Computed values

HSE06 hybrid DFT gives ZnMg2O3 in I4/mmm (+1.6% axial strain in the [001] direction) a calculated direct band gap of 5.080 eV. rVV10 predicts that γ′-tetracobalt nitride (biaxial ε∥ = +2.4%, (001) plane) has an electronic density of states near the Fermi level (within about 0.2 eV) of 1.353 states/eV per atom, a spin polarisation of the electronic states near the Fermi level of -80.00 %, a largest local spin magnetic moment μ_spin of 1.943 μB, a total energy per atom referenced to zero strain of 13.54 meV atom⁻¹ and an average of the two in-plane principal stresses (tension taken as positive) of 8.553 GPa. Experiment gives Co4N (Pm-3m) an ordered moment of 1.75 μB (film, for Co, 17 K, polarised neutron reflectivity at 0.5 T). HISS gives CrRb2Br4 in I4/mmm a lowest zone-center optical phonon frequency (negative if imaginary) of 33.58 cm-1. WC predicts that WO3 (tungsten(VI) oxide) in P-421m has a cell volume per atom of 14.0 Å³/atom. In the lab, WO3 (P21/c) shows a volume of 13.22 Å³/atom (diffraction). HSE06 hybrid DFT gives AlGa2InSb4 in I-4 a calculated E_gap of 0.97 eV. r2SCAN meta-GGA gives HfZrO in P3m1 a formation enthalpy of -1.89 eV/atom. SevenNet-l3i5 (machine-learned potential) predicts that GaV4Si in P4/mmm has an elastic stiffness c44 of 51.40 GPa, a Voigt-Reuss-Hill Poisson ratio ν_VRH of 0.354, a longitudinal sound velocity vl (polycrystalline) of 5.531 km s⁻¹, an aggregate shear-wave velocity VS of 2.626 km s⁻¹ and a θD from the mean sound velocity of 368.7 K. HSE12 gives AlNi2Pd in P4/mmm (remark: doubtful: the cell isn't fully relaxed) a net magnetization of 0.29 μB per atom. PET-OMAD-S (machine-learned potential) predicts that HgMgO2 in Pmmn has a cell volume per atom of 12.1 Å³/atom. r2SCAN meta-GGA gives Co3TaTi4 in P4/mmm (+1.6% axial strain in the [110] direction) an electronic density of states near the Fermi level (within about 0.2 eV) of 0.959 states/eV per atom, a total energy per atom referenced to zero strain of 1.594 meV atom⁻¹ and a uniaxial stress (tension positive) of 2.480 GPa. HISS gives TaRhRuCu in F-43m a calculated E_gap of 0.00 eV. HISS gives BiIrTi6 in Pm-3 (biaxial ε∥ = +0.5%, (001) plane) a total energy per atom referenced to zero strain of 0.841 meV atom⁻¹ and an average of the two in-plane principal stresses (tension taken as positive) of 1.576 GPa. MACE-MPA-0+D3(BJ) (machine-learned potential) predicts that 2H-cuprous aluminate in P63/mmc has a cell volume per atom of 10.1 Å³/atom. When it is measured, the volume is 9.99 Å³/atom (diffraction). r2SCAN meta-GGA gives Zn3Cd2NiO6 in R3 (remark: without LO-TO splitting) a highest optical phonon frequency at Γ of 546 cm-1. r2SCAN meta-GGA gives Li2SiO3 in Cc (remark: doubtful) a harmonic mean of the directional hole effective masses of 7.095 m₀. r²SCAN+rVV10 predicts that SrGeBr in R-3m has a formation enthalpy of -1.54 eV/atom.